Sc3Si2Cl (P-3m1) | PBEsol | enthalpy of formation: -0.9 eV/atom
Pd (Fm-3m) | EAM (force field) | B0: 195 GPa; vs lab value: bulk modulus 190.9 GPa (fcc)
FePtPd3Ni3 (P-4m2) | LDA | net magnetization: 0.8 Bohr magnetons per atom
TaWS2Se2, free-standing 2D crystal, +1.6% in-plane uniaxial strain perpendicular to the shortest lattice vector | PBEsol | in-plane strain perpendicular to the loading direction: -0.360 %
beryllium sulfide (P42/mnm) | PET-MAD-S 1.6 (machine-learned potential) | atomic volume: 15 Å^3/atom
La2WO6 (P212121), uniaxial strain ε = +2% along [010] | SevenNet-0 (machine-learned potential) | atomic volume: 15 Å^3/atom; vs lab value: unstrained La2WO6 (Pmn21): volume 15.04 Å³/atom (298 K, diffraction)
In5P2As2Sb (Imm2), ε_biax = +3% in the (001) plane | PBE | strain energy Es: 10.78 meV atom⁻¹ | avg. in-plane stress (+ = tension): 1.899 GPa
CdHgSSe (P3m1), -3% biaxial strain in the (0001) plane | optB88-vdW | atomic volume: 28 Å^3/atom
WMoS4, free-standing 2D crystal, biaxially strained in plane by +0.5% | PBE | electron effective mass m*: 0.38 m0
Ni3Pd3Sb2 (I-4m2) | PBE (remark: doubtful: it includes the strain energy of another functional's geometry) | enthalpy of formation: -0.1 eV/atom
CoNi2Cu (C2/m), -2% biaxial strain in the (001) plane | PBEsol | net magnetization: 0.7 Bohr magnetons per atom
Ga7AlP3As5 (Cm), +3% uniaxial deformation along [001], cell otherwise fixed | LDA | calculated lowest direct band-gap energy E_dir: 0.361 eV
CdAs2 (I4122) | r2SCAN | atomic volume: 25 Å^3/atom
purple plague (AuAl2) (Fm-3m) | PBEsol+D3(BJ) | electronic DOS in a window of about ±0.2 eV centered on the Fermi energy: 0.299 states/eV per atom | ⟨vF⟩: 11.00 10⁵ m/s | shear modulus (VRH average): 42.76 GPa | Young's modulus (Voigt–Reuss–Hill average): 115.1 GPa | C11: 164.9 GPa | C12: 104.5 GPa
Cu2ZnGeTe4 (I-42m) | vdW-DF2 (remark: doubtful: it includes the strain energy of another functional's geometry) | enthalpy of formation: 0.0 eV/atom
Cd2CuGeO4 (Cm) | r2SCAN | electronic DOS in a window of about ±0.2 eV centered on the Fermi energy: 0.264 states/eV per atom
strontium stannate (Pm-3m), keeping the BaSnO3 lattice | HSE06@PBE | calculated energy gap: 1.9 eV; vs lab value: SrSnO3 (Pnma): optical gap 3.88 eV (298 K, direct allowed transition, undoped, UV-visible absorption)
B2 CoAl (Pm-3m), +2.25% uniaxial strain along [001] | PET-MAD-S 1.6 (machine-learned potential) | strain energy Es: 4.518 meV atom⁻¹ | uniaxial stress (+ tensile, − compressive): 5.559 GPa
Li4Mg2SiSn (Cmm2), +2% uniaxial deformation along [001], cell otherwise fixed | PBEsol | average nearest-neighbor distance: 2.727 Å | minimum first-shell distance around Si: 2.787 Å | longest center-to-vertex distance in the Si coordination polyhedron: 3.491 Å
trigonal tellurium (P3121) | r²SCAN+D3(BJ) | shear modulus (VRH average): 16.09 GPa | Young's modulus (Voigt–Reuss–Hill average): 39.14 GPa | C11: 31.74 GPa | C12: 7.26 GPa | C13: 22.50 GPa | C33: 71.93 GPa; vs lab value: shear modulus 16.7 GPa (polycrystal, 298 K), Young's modulus 41 GPa, C11 33 GPa, C12 8.6 GPa (trigonal, single crystal, constant electric field), C13 25.7 GPa (single crystal), C33 71 GPa (single crystal)
Ti3O5 (C2/m), -0.5% biaxial strain in the (100) plane | PBE (remark: doubtful) | electronic DOS in a window of about ±0.4 eV centered on the Fermi energy: 0.396 states/eV per atom
NbSTe (P-6m2), P-6m2 configuration, 5% heteroatomic pairs | r2SCAN (remark: doubtful: it includes the strain energy of another functional's geometry) | energy relative to the P-6m2 ordering with 30% unlike pairs: -16.46 meV atom⁻¹
Sr2TiRuO6 (P4/mmm), P = 3 GPa | r2SCAN | electronic DOS in a window of about ±0.2 eV centered on the Fermi energy: 0.132 states/eV per atom | spin polarization near the Fermi level: -85.44 % | largest single-site spin moment (m_max): 1.419 μ_B
TaWCN (R3m), uniaxial strain ε = -1.5% along [0001] | PBE | electronic DOS in a window of about ±0.2 eV centered on the Fermi energy: 0.324 states/eV per atom | ⟨vF⟩: 6.650 10⁵ m/s
HgZnS2 (P3m1), uniaxial strain ε = +2% along [11-20] | PBE | average lateral strain: -0.623 %
SnWS5 (I4mm) | PET-MAD-S 1.6 (machine-learned potential) | C11: 2.26 GPa | C12: 76.91 GPa | C13: 3.21 GPa | C33: 10.79 GPa | C44: -9.27 GPa
Mo2SeS3, free-standing 2D crystal, +2.4% uniaxial strain along the shortest lattice vector, other dimensions fixed | PBEsol (remark: doubtful) | E_vac − E_VBM: 5.6 eV
Ni3AuCu2Sn2 (Pm) | PBEsol | enthalpy of formation: -0.1 eV/atom
Ge5Si9 (R3m), uniaxial strain ε = -1.5% along [0001] | PBE | calculated lowest direct band-gap energy E_dir: 0.725 eV
CaSnPbCl6 (P312) | PBEsol | C33: 32.91 GPa | C44: 15.95 GPa | Poisson's ratio νH in the Hill approximation: 0.360 | isotropic aggregate VP: 3.478 km/s | polycrystalline transverse sound velocity: 1.626 km/s | Debye temperature derived from elastic moduli: 176.9 K
LaTlSSe (R3m) | MACE-MPA-0 (machine-learned potential) | B0: 36 GPa
GeSnBr2I2 (R3m), uniaxial strain ε = +1.2% along [1-100] | rev-vdW-DF2 (remark: doubtful) | directionally averaged hole effective mass (harmonic mean): 2.191 m0